DFT results

- Ta4RuFe3 (P4/mmm, No. 123): AM05 net magnetic moment μ 0.42 μB/atom
- MnCo3 (P-6m2, No. 187), at the lattice parameters of WCo3: rVV10 net magnetic moment μ 2.03 μB/atom [measured: unstrained Co0.75Mn0.25 (alloy, Fm-3m): saturation moment per atom 0.5 μB (magnetisation)]
- barium iron tantalate (Ba2FeTaO6) (Fm-3m, No. 225), parallel magnetic moments: LDA+U net magnetic moment μ 0.50 μB/atom
- Fe5Co2Ni (I4/mmm, No. 139), -1% equibiaxial strain in (001): r²SCAN net magnetic moment μ 2.35 μB/atom
- Mn5Ga2C3 (R-3m, No. 166), at the lattice parameters of Ti5Ga2C3: PBEsol net magnetic moment μ 1.09 μB/atom
- NpGa3 (Pm-3m): optPBE-vdW net magnetic moment μ 0.00 μB/atom
- triuranium octaoxide (U3O8) (Cmmm, No. 65), +0.75% equibiaxial strain in (010): MS1 net magnetic moment μ 0.18 μB/atom
- Co2NiIn2 (R3m, No. 160): PBEsol+SOC net magnetic moment μ 0.57 μB/atom